- FeCo6Pt (space group P4/mmm), -0.75% biaxial strain in the (110) plane: PBEsol magnetization M 1.6 μB per atom
- MnTe2 (space group P63/mmc): r2SCAN (remark: doubtful: it includes the strain energy of another functional's geometry) E − E(Pa-3) 18.32 meV atom⁻¹
- NbMoN2Br2 (space group P-6m2): PBEsol computed energy band gap 0.0 eV
- Y2O3 (space group Pbcn), on the lattice of In2O3: PBE (remark: without LO-TO splitting) highest-frequency Γ mode without LO–TO splitting 629 cm-1; vs observed: unstrained Y2O3 (Ia-3): highest zone-centre phonon = 592 cm⁻¹ (powder, Raman)
- SnWO5 (space group Pm): PBEsol a-axis length 3.789 Å, unit cell dimension b 3.766 Å, unit cell dimension c 6.723 Å, ρ 6.686 g/cm3, nearest-neighbor distance averaged over all atoms 1.891 Å, angle between the a and c axes of the conventional cell 97.97 deg
- CsSbP2O8 (space group P-3, #147), uniaxial strain ∥ [0001]: +1.6%: PBEsol hole effective mass (harmonic mean over directions) 2.405 mₑ, strain energy 0.208 meV atom⁻¹, uniaxial normal stress (compression negative) 0.510 GPa
- Zn4SeTe3 (space group Pm, #6): MACE-MPA-0+D3(BJ) (machine-learned potential) G_VRH 20.44 GPa, Young's modulus (Voigt–Reuss–Hill average) 54.31 GPa, Poisson's ratio νH in the Hill approximation 0.328, speed of sound (longitudinal, polycrystalline) 3.796 km s⁻¹, transverse acoustic velocity vT in polycrystalline form 1.919 km s⁻¹, Debye temperature from elastic constants 213.4 K
- PbCdS2 (space group Cm): rev-vdW-DF2 V/N 24 Å3/atom
- platinum diselenide, atomically thin sheet: PBE effective mass of electrons 0.29 mₑ
- chalcopyrite silver indium telluride: r2SCAN a-axis length 6.515 Å, unit cell dimension c 12.84 Å, ρ 5.826 g/cm3, nearest-neighbor distance averaged over all atoms 2.800 Å, shortest interatomic distance involving Ag 2.794 Å; vs observed: a = 6.42, c = 12.59 Å (chalcopyrite, 298 K), density = 6.12 g/cm³ (chalcopyrite, X-ray)
- SrCaHfPbO6 (space group F-43m, #216): HSE06@PBE computed minimum direct band gap 4.343 eV
- ScSb3Se2Te4 (space group Pm, #6): PBE+D3(BJ) mean distance between the scandium site and the 6 closest atoms 2.843 Å
- Si3C (space group R3m, #160), uniaxial strain ∥ [0001]: -1%: PBEsol (remark: doubtful: the k-mesh, or the interpolation on it, may be too coarse) a-axis length 3.313 Å, ρ 2.823 g/cm3, nearest-neighbor distance averaged over all atoms 2.009 Å, smallest first-neighbour distance of carbon 1.899 Å, largest C–ligand distance in the first coordination shell 1.988 Å
- In6P5As (space group C222, #21), ε_biax = -2.4% in the (001) plane: r2SCAN effective mass of electrons 0.07 mₑ
- MoReTe4 (space group P-6m2, #187): LDA (remark: doubtful: it includes the strain energy of another functional's geometry) heat of formation 0.0 eV atom⁻¹
- InTaCl8 (space group P2, #3): HSE03 computed energy band gap 3.5 eV
- GdNdNi12P7 (space group P-6, #174): PBE+U V/N 13 Å3/atom
- WSTe (space group R3m, #160): LDA computed energy band gap 0.5 eV
- SnGeSeTe, sheet, +1% uniaxial strain along a shortest lattice vector: LDA computed minimum direct band gap 0.796 eV
- MgZn3O4 (space group P3m1, #156), -3% strain along the [0001] axis, no transverse cell relaxation: PBE (remark: doubtful) static dielectric constant κ 9
- InB7N8 (space group Imm2): LDA (remark: doubtful: it includes the strain energy of another functional's geometry) heat of formation -0.7 eV atom⁻¹
- Zn4S2SeTe (space group R3m, #160): PBE V/N 23 Å3/atom
- NbV2WSi8 (space group Pmmm, #47): PBE density of electronic states g(E) within roughly 0.4 eV on either side of the Fermi level 0.344 states/eV per atom
- W3MoS4Te4 (space group Pm, #6), +3% strain along the [010] axis, no transverse cell relaxation: PBE+D3(BJ) computed energy band gap 0.0 eV
- HfZrCSe (space group R3m, #160), ε_biax = +2.4% in the (0001) plane: WC (remark: doubtful: the smearing may have much effect on the result) Fermi-level density of states 0.220 states/eV per atom
- Ga2AsP (space group Cm), +2% uniaxial strain along [001], other dimensions held: PBEsol effective mass of electrons 0.06 mₑ
- VFeCoGe (space group F-43m, #216), -2.25% strain along the [111] axis, no transverse cell relaxation: LAK magnetization M 0.5 μB per atom; vs observed: unstrained VFeCoGe (alloy, Im-3m): saturation moment per atom = 0.4481 μB (100 K, magnetization isotherm to 3 T)
- GaNbC2 (space group P6_3mc, #186): PBEsol computed energy band gap 0.2 eV
- TaNbP2 (space group P3m1): LDA heat of formation -0.1 eV atom⁻¹
- MgCdHgSe3 (space group P3m1, #156): LDA effective mass of electrons 0.04 mₑ
- Al4As3P (space group P-43m, #215): r2SCAN V/N 22 Å3/atom
- SrZrFe4 (space group F-43m, #216), P = 8 GPa: r2SCAN magnetization M 1.3 μB per atom